Calculated properties

trigonal Al9GaIn2N12 (P31m, #157); PET-MAD-S 1.6 (machine-learned potential); ΔE_f: -1.3 eV atom⁻¹
tetragonal CoLaSi (P4/nmm, #129), neutral Si-on-Co antisite (SiCo), 24-atom host supercell; DFT-PBEsol; average displacement of first-nearest-neighbor atoms away from the defect site: 0.106 angstrom; maximum displacement of a host atom from its unrelaxed position: 0.112 angstrom
HfPtS2Se2 (Pm), neutral S-on-Pt antisite, 24-atom cell; DFT (LDA); calculated largest energy gap near the Fermi level: 0.578 eV; calculated energy of the lowest unoccupied state relative to the highest occupied state: 0.578 eV
monoclinic As2Se3 (P21/c, #14), two-dimensional structure, 2-layer slab; PET-MAD-S 1.6+D3(BJ) (machine-learned potential); cleavage energy E_cl: 0.4 J m-2
zinc-blende MgSe (F-43m), (110) surface, 10.5 Å film; vdW-DF; surface energy σ: 0.6 J m-2
Ga5Al3Te4Se2S2, two-dimensional structure; SevenNet-l3i5 (machine-learned potential); ΔE_f: -0.5 eV atom⁻¹
SrSnO3 (Imma), N substituting for O (3-fold site), 1 in 24; DFT-PBEsol; calculated energy of the lowest unoccupied state relative to the highest occupied state: 0.308 eV
IrCS4 (P21/c), (010) surface, 8.5 Å film; DFT-PBEsol; surface energy σ: 0.6 J m-2
Pt3SSe5, two-dimensional structure; HSEsol (remark: doubtful); electron affinity χ: 4.3 eV
cubic Sc4ZnMgS8 (F-43m, #216); mBJ; CBM effective mass: 0.53 m0
trigonal ordered HgSe0.5Te0.5 (P3m1, #156); DFT-PBE; volume: 34 Å³/atom
tetragonal Mg2SO (I-42d, #122); DFT (r2SCAN) (remark: doubtful: it includes the strain energy of another functional's geometry); excess enthalpy over a mechanical mixture of P42/mnm MgO and P42/mnm MgS: 148.2 meV/atom
Cs2GeCl6 (Fm-3m); PET-MAD-S 1.6 (machine-learned potential); volume: 31 Å³/atom; vs observed: volume 29.56 Å³/atom (diffraction)
InAlAsSb (P3m1), (11-20) surface, 8.7 Å film; DFT-PBEsol; avg. NN distance r_NN: 2.540 angstrom; slab thickness between the outermost nuclei: 7.135 angstrom; smallest interatomic separation: 2.417 angstrom
orthorhombic TlSbSn2O6 (Amm2, #38), (010) slab, t_film = 5.8 Å; optB88-vdW (remark: doubtful: it includes the strain energy of another functional's geometry); surface energy σ: 0.7 J m-2
rhombohedral Mg8TeS3Se4 (R-3m, #166); DFT-PBEsol; CBM effective mass: 0.29 m0
tetragonal RuTiBa2O6 (P4/mmm, #123), substitutional H impurity at the O site (HO) (next to 1 Ru and 1 Ti), H doping level: 16.7%; DFT-PBEsol; unit cell dimension a: 3.973 angstrom
corundum-type Ti2O3 (R-3c); AM05 (remark: doubtful); density of states within about 0.2 eV of the Fermi energy: 0.418 states/eV per atom
C, N at a substitutional site (NC) in a sheet, 1 out of 32; RPBE (remark: doubtful); net μ_spin per cell: 0.500 μB; maximum spin magnetic moment on a single atom: 0.045 μB
CoNiGe2 (Pmc21), (010) surface, 5.9 Å film; DFT-PBEsol (remark: doubtful: it includes the strain energy of another functional's geometry); surface energy σ: 2.0 J m-2
Ni, (111) slab, t_film = 6.0 Å; DFT-PBE; density of states within about 0.2 eV of the Fermi energy: 1.797 states/eV per atom; near-E_F spin polarization: -82.04 %; maximum spin magnetic moment on a single atom: 0.719 μB
GeBiTe2 (R-3m), neutral Bi vacancy, 28-atom cell; DFT (LDA) (remark: doubtful); density of states within about 0.4 eV of the Fermi energy: 0.367 states/eV per atom
hexagonal Mg7Li (P-6m2, #187), substitutional Cu impurity at the Mg site (CuMg) (site 3 of 3), (0001)-oriented, in-plane biaxial strain of +0.5%, 1 of 21 sites doped; DFT (LDA); density of states within about 0.4 eV of the Fermi energy: 0.373 states/eV per atom
cubic KF (Fm-3m, #225), (110) slab, t_film = 5.6 Å; DFT-PBEsol; avg. NN distance r_NN: 2.587 angstrom; slab thickness between the outermost nuclei: 3.586 angstrom; smallest interatomic separation: 2.580 angstrom